First-principles data

AgAl [P4mm]
functional: EAM (force field)
atomic volume: 16.7 A^3/atom
lab value: AgAl (R-3m): volume 17.18 Å³/atom (diffraction)

stannite Cu2CdSnS4 [I-42m], ε_[100] = +3.6%, uniaxial
functional: B1WC
atomic volume: 20.8 A^3/atom

NiZn2Si [I4/mmm]
functional: DFT (PBEsol)
atomic volume: 12.5 A^3/atom

RhAl3 [Pm-3n]
functional: rVV10
atomic volume: 14.9 A^3/atom

LuSc3O6 [R3]
functional: DFT (PBEsol)
atomic volume: 11.9 A^3/atom

TiCrRu5Ir [Amm2], P = 12 GPa
functional: r2SCAN meta-GGA
atomic volume: 13.1 A^3/atom

Hg2SnGeP4 [I-4]
functional: DFT (PBEsol)
atomic volume: 23.5 A^3/atom

Ti2SiC [P4/mmm], +0.5% uniaxial strain along [100]
functional: HSE06 hybrid DFT
atomic volume: 13.1 A^3/atom

KNaO [P4/nmm]
functional: DFT (PBEsol)
atomic volume: 16.3 A^3/atom

K2Y2SeS3 [Cm]
functional: DFT (PBEsol)
remark: doubtful: it relaxed to a cell whose proportions differ from the given one's by over 8%
atomic volume: 26.2 A^3/atom

Hf3C [Immm]
functional: DFT (PBEsol)
atomic volume: 17.8 A^3/atom

Hg4STe3 [R3m]
functional: Stillinger-Weber (force field)
atomic volume: 31.3 A^3/atom

InGaB2N3Sb [Cm]
functional: MACE-MPA-0 (machine-learned potential)
atomic volume: 16.9 A^3/atom

Hf3GeO8 [Pmmm]
functional: PET-OMat-S (machine-learned potential)
atomic volume: 12.1 A^3/atom

BaZnO2 [P3121], -2% uniaxial strain along [1-100]
functional: rigid-ion Morse (force field)
atomic volume: 17.0 A^3/atom
lab value: unstrained BaZnO2 (P3121): volume 16.84 Å³/atom (diffraction)

TaMo4 [I4/m], (001) plane strained biaxially by +2.4%
functional: r2SCAN meta-GGA
atomic volume: 16.6 A^3/atom